{"compound": "Ni20Pd3B6", "space_group": "Fm-3m", "method": "DFT-PBEsol", "atomic volume [Å³ per atom]": 9.8}
{"compound": "Ag2ZnO2", "space_group": "C2/c", "method": "DFT-r2SCAN", "density ρ [g cm⁻³]": 6.26, "cohesive energy E_c [eV per atom]": 3.22}
{"compound": "Fe3Ir", "space_group": "P63/mmc", "method": "DFT-PBE", "maximum on-site magnetic moment [μB]": 2.10, "spontaneous magnetization [T]": 0.00, "magnitude of the spin polarisation P at the Fermi energy [%]": 0.0, "energetic preference for ferromagnetism over the lowest-lying alternative ordering [meV per magnetic atom]": -43}
{"compound": "Sr2NiTaO6", "space_group": "I4/m", "method": "DFT-r2SCAN", "density ρ [g cm⁻³]": 7.07, "energy relative to competing phases [meV/atom]": 28, "cohesive energy E_c [eV per atom]": 6.07, "density of states at the Fermi level [per eV per atom]": 0.08}
{"compound": "MnCo2", "space_group": "Cmmm", "method": "DFT-r2SCAN", "density ρ [g cm⁻³]": 8.22, "cohesive energy E_c [eV per atom]": 4.38, "density of states at the Fermi level [per eV per atom]": 0.24}
{"compound": "Pd2PbSn3", "space_group": "Fmm2", "method": "DFT-PBEsol", "magnetic moment per atom [Bohr magnetons per atom]": 0.00}
{"compound": "Y211", "space_group": "Pnma", "experimental value": "volume 13.64 Å³/atom (293 K, diffraction)", "method": "DFT-r2SCAN", "atomic volume [Å³ per atom]": 13.7}
{"compound": "AcBC2N2", "space_group": "R-3m", "method": "DFT-r2SCAN", "magnetic moment per atom [Bohr magnetons per atom]": 0.00}
{"compound": "3R-CaSi2", "space_group": "R-3m", "experimental value": "CaSi2 (P-3m1): volume 22.25 Å³/atom (diffraction)", "method": "r2SCAN+rVV10", "atomic volume [Å³ per atom]": 22.2}
{"compound": "Rh4Pt2Al7", "space_group": "R-3m", "method": "PBEsol, fully quasi-harmonic", "average linear CTE at room temperature from full quasi-harmonic PBEsol calculations [×10⁻⁶ K⁻¹]": 9.5}
{"compound": "DyPtAuIn", "space_group": "F-43m", "method": "DFT-PBE", "atomic volume [Å³ per atom]": 20.6}
{"compound": "K3La5As6", "space_group": "R3", "method": "r2SCAN+rVV10", "formation energy [eV per atom]": -1.28}
{"compound": "Rb2NaSbF6", "space_group": "Fm-3m", "method": "DFT-HSE06", "calculated smallest direct gap [eV]": 5.51}
{"compound": "Y6CoI11", "space_group": "P-1", "method": "r2SCAN+U+rVV10", "maximum on-site magnetic moment [μB]": 1.34, "spontaneous magnetization [T]": 0.00, "energetic preference for ferromagnetism over the lowest-lying alternative ordering [meV per magnetic atom]": -22.6}
{"compound": "Na2FeScS4", "space_group": "P2/m", "method": "DFT-r2SCAN", "magnetic moment per atom [Bohr magnetons per atom]": 0.00}
{"compound": "KLi2MnF6", "space_group": "R-3", "method": "r2SCAN+U", "remark": "the magnetic order is undecided", "maximum on-site magnetic moment [μB]": 4.29, "spontaneous magnetization [T]": 0.38, "energetic preference for ferromagnetism over the lowest-lying alternative ordering [meV per magnetic atom]": 0.0}
{"compound": "rubidium aluminum molybdate", "space_group": "P-3m1", "method": "DD-r2SCANH with spin-orbit coupling", "calculated electronic band gap [eV]": 7.34}
{"compound": "WSbO5F", "space_group": "Ima2", "method": "DFT-r2SCAN", "magnetic moment per atom [Bohr magnetons per atom]": 0.00}
{"compound": "MnSe", "space_group": "P-43m", "experimental value": "MnSe (F-43m): band gap 3.4 eV (film)", "method": "DFT-HSE06", "calculated smallest direct gap [eV]": 2.73}
{"compound": "CrCl", "space_group": "Fm-3m", "method": "r2SCAN+U", "calculated electronic band gap [eV]": 0.00}
{"compound": "K2BeSi5S12", "space_group": "P1", "method": "r2SCAN+rVV10", "magnetic moment per atom [Bohr magnetons per atom]": 0.00}
{"compound": "EuCrO2", "space_group": "P4/mmm", "method": "DFT-HSE06", "atomic volume [Å³ per atom]": 13.5}
{"compound": "potassium iron(II) fluoride", "space_group": "Cmmm", "method": "r2SCAN+U fit to orders", "width of the magnon spectrum from mapping the energies of magnetic orders onto a spin model [meV]": 21, "paramagnetic Curie temperature θ_p by total-energy mapping of magnetic orders [K]": -174, "magnon velocity from energy mapping [km s⁻¹]": 7.7}
{"compound": "EuVO3", "space_group": "Pnma", "method": "DFT-r2SCAN", "atomic volume [Å³ per atom]": 11.3}
{"compound": "TiNiGa", "space_group": "P-62m", "method": "DFT-r2SCAN", "density ρ [g cm⁻³]": 7.17, "energy relative to competing phases [meV/atom]": -35, "cohesive energy E_c [eV per atom]": 4.64, "density of states at the Fermi level [per eV per atom]": 0.53}
{"compound": "Cs2Cu3Mn2F12", "space_group": "P-1", "method": "a learned potential, which relaxed it where DFT didn't", "equilibrium volume predicted by a machine-learned interatomic potential [Å³ per atom]": 16.82, "formation energy from geometry optimization with a machine learning interatomic potential alone [eV per atom]": -2.386, "energy above the convex hull after relaxation with a machine-learned potential alone [meV/atom]": 91}
{"compound": "4H-CdI2", "space_group": "P63mc", "experimental value": "smallest direct gap 3.8 eV (at an unstated temperature, by optical reflectivity, on a single crystal)", "method": "DFT-HSE06", "calculated smallest direct gap [eV]": 3.36}
{"compound": "RaPd2", "space_group": "Fd-3m", "system": "element: H", "method": "DFT-r2SCAN", "mean binding energy of hydrogen in the interstices [eV per atom]": 0.38, "relative volume change on filling with hydrogen [%]": 5.1, "moles of H atoms taken up per mole of host formula units": 0.5, "decomposition energy after filling with hydrogen (negative if stable) [meV/atom]": -6, "volume increase per H atom [Å^3]": 6.9}
{"compound": "InGeTe", "space_group": "R-3m", "method": "r2SCAN+rVV10", "atomic volume [Å³ per atom]": 31.1}
{"compound": "MnNi3Be4", "space_group": "I4/mmm", "method": "r2SCAN+rVV10", "magnetic moment per atom [Bohr magnetons per atom]": 0.31}
{"compound": "La2HfC2", "space_group": "P-3m1", "method": "r2SCAN+rVV10", "density ρ [g cm⁻³]": 7.73, "energy relative to competing phases [meV/atom]": 112, "cohesive energy E_c [eV per atom]": 6.58, "density of states at the Fermi level [per eV per atom]": 0.45}
{"compound": "B2 ScIr", "experimental value": "formation enthalpy -180 kJ/mol, or -0.93 eV per atom (give or take 0.031, by direct synthesis calorimetry)", "method": "DFT-r2SCAN", "formation energy [eV per atom]": -1.12}